Calculated properties

monoclinic Hg2Mg3ZnSSe5 [Cm] by r²SCAN => average volume per atom 26.1 Å3/atom
Pu [Fddd] by r²SCAN => average volume per atom 17.3 Å3/atom [lab value: Pu (P21/m): volume = 20.04 Å³/atom (diffraction)]
monoclinic strontium phosphide SrP3 [C2/m] by LAK => average volume per atom 23.0 Å3/atom
orthorhombic Nb8Mo6FeNi intermetallic [Fmmm] by PBEsol => average volume per atom 15.7 Å3/atom
monoclinic Mo4Mn5CrFe2 intermetallic [C2/m] by r²SCAN => average volume per atom 12.1 Å3/atom
orthorhombic barium palladium sulfide Ba2PdS [Imma] by PET-OMAD-S+D3(BJ) (machine-learned potential) => average volume per atom 30.7 Å3/atom
monoclinic yttrium iridium oxide Y5Ir2O12 [C2/m] by PBEsol => average volume per atom 13.0 Å3/atom
monoclinic Pb12S10TeSe [C2/m] by HSE06 => average volume per atom 27.4 Å3/atom
orthorhombic Rh5Ge2Si [Pbam] by PET-OMat-S (machine-learned potential) => average volume per atom 14.2 Å3/atom
cubic hafnium uranium nitride HfU3N4 [Pm-3m] by HISS (remark: doubtful) => average volume per atom 14.4 Å3/atom
tetragonal Zr2AgAl intermetallic [I4/mmm] by PBEsol => average volume per atom 19.0 Å3/atom
orthorhombic Pd3Ag4 intermetallic [Immm] by PET-MAD-S 1.6 (machine-learned potential) => average volume per atom 16.3 Å3/atom
Al3In2As2Sb3 [Cm] by PBEsol => average volume per atom 28.7 Å3/atom
orthorhombic BaSrCa2Bi2S [Fmm2] by r²SCAN => average volume per atom 35.4 Å3/atom
monoclinic Ba3CaZn4Sn4 intermetallic [C2/m] by PBEsol => average volume per atom 28.9 Å3/atom
Ta2Mo [P4/mmm] by r²SCAN => average volume per atom 17.1 Å3/atom
rhombohedral bismuth telluride Bi3Te4 [R-3m] by rev-vdW-DF2 => average volume per atom 35.9 Å3/atom
tetragonal ZrCd intermetallic [P4/nmm] by r²SCAN => average volume per atom 21.8 Å3/atom
monoclinic Hg3ZrSe2Br6 [P21/c] by r²SCAN => average volume per atom 31.1 Å3/atom [lab value: volume = 29.88 Å³/atom (diffraction)]
BaSrZnBi2 [Cmc21] by r²SCAN => average volume per atom 35.8 Å3/atom
SrBiAs [Cmcm] by r²SCAN => average volume per atom 30.8 Å3/atom
tetragonal barium silver oxide BaAg2O2 [I41/amd] by MACE-MPA-0 (machine-learned potential) => average volume per atom 19.7 Å3/atom
monoclinic IrRhAl6 intermetallic [C2/m] by r²SCAN => average volume per atom 15.2 Å3/atom
tetragonal Hf2Ru intermetallic [I4/mmm] by PBEsol => average volume per atom 17.9 Å3/atom
monoclinic platinum germanide Pt5Ge2 [C2/c] by PBEsol => average volume per atom 15.9 Å3/atom
monoclinic FeRuPd6Ni4 intermetallic [C2/m] by SevenNet-l3i5 (machine-learned potential) => average volume per atom 13.7 Å3/atom
tetragonal TiV2 intermetallic [I4/mmm] by PBEsol => average volume per atom 14.2 Å3/atom
orthorhombic Ti3CoIr2Rh3Al3 [Imm2] by HSE06 => average volume per atom 13.7 Å3/atom
trigonal InGaAsSb [P3m1] by vdW-DF2 => average volume per atom 33.2 Å3/atom
tetragonal HfZrGa2 intermetallic [I-4m2] by r²SCAN+rVV10 => average volume per atom 18.6 Å3/atom
monoclinic Ag4Hg2SiGeS8 [Pm] by HSE06 => average volume per atom 22.9 Å3/atom
orthorhombic NbMo2Pt intermetallic [Ama2] by MACE-MPA-0 (machine-learned potential) => average volume per atom 16.3 Å3/atom